- Hf4TiSnSi2O16 (space group P-4m2, no. 115): MACE-MPA-0 (machine-learned potential) volume 12.0 Å³/atom
- Al3GaO6 (space group R3, no. 146): r2SCAN0 calculated widest gap near the Fermi level 8.033 eV, calculated gap between filled and empty levels 8.033 eV [measured: Al3GaO6 (alloy, R-3c): band gap 7.88 eV (film, XPS energy-loss onset)]
- PdPtCl4, atomically thin sheet: DFT-PBEsol (remark: doubtful) electron affinity 4.98 eV
- Co3PtSi4 (space group R3, no. 146): DFT-PBE lattice constant a 6.410 Å, lattice constant c 7.956 Å, density 8.521 g/cm³, mean distance to the nearest neighbour 2.363 Å, mean distance from Pt to its 13 nearest neighbours 2.637 Å
- ZrSnS4 (space group P3m1, no. 156), I substitutional on S (I_S) (site 3 of 8), 1 in 24: PET-OMat-S+D3(BJ) (machine-learned potential) substitution energy 0.32 eV
- Fe2P (space group P-62m): PET-OMat-S (machine-learned potential) volume 11.0 Å³/atom [measured: volume 11.46 Å³/atom (diffraction)]
- Re4As6S3 (space group R3m, no. 160), vanadium substitutional on Re (next to 3 As, 3 Re and 3 S), 1 in 8: DFT-PBEsol lattice constant a 7.002 Å, lattice constant c 16.95 Å, mean distance from the doped site to its 9 nearest neighbours 2.540 Å, change in volume per atom -0.125 %
- MoFeCuMg (space group P4mm): RPBE magnetic moment 0.60 μB/atom
- tetragonal BaFe2As2 (space group I4/mmm), (101) surface, 3.8 Å film: CHGNet 0.3.0 (machine-learned potential) surface energy 0.61 J/m2
- Mg2Cd3ZnO6 (space group C2/m, no. 12): HSEsol calculated band gap 1.96 eV
- (110)-oriented fcc calcium surface (space group Fm-3m, no. 225), 7.8 Å film: PET-OMat-S (machine-learned potential) surface energy 0.47 J/m2
- (001)-oriented BaAg2SnS4 surface (space group I222, no. 23), 12.5 Å film: MACE-MPA-0 (machine-learned potential) surface energy 0.24 J/m2
- SnGe4Si (space group Imm2), (010) surface, 8.2 Å film, hydrogen-capped: DFT-HSE06 ionization potential 4.75 eV
- (11-20)-oriented CoCu surface (space group P-6m2, no. 187), 3.7 Å film: DFT-PBE density of states within about 0.2 eV of the Fermi level 1.042 states/eV per atom, spin polarisation near the Fermi level -66.41 %, largest spin moment on one atom 1.907 μB
- (11-20)-oriented MgNiO2 surface (space group R-3m, no. 166), 7.4 Å film: DFT-PBEsol mean distance to the nearest neighbour 1.999 Å, distance between the film's outermost nuclei 5.824 Å, shortest distance between two atoms 1.928 Å
- (001)-oriented HfZr2CN2 surface (space group Immm, no. 71), 9.8 Å film: DFT-PBE work function 2.49 eV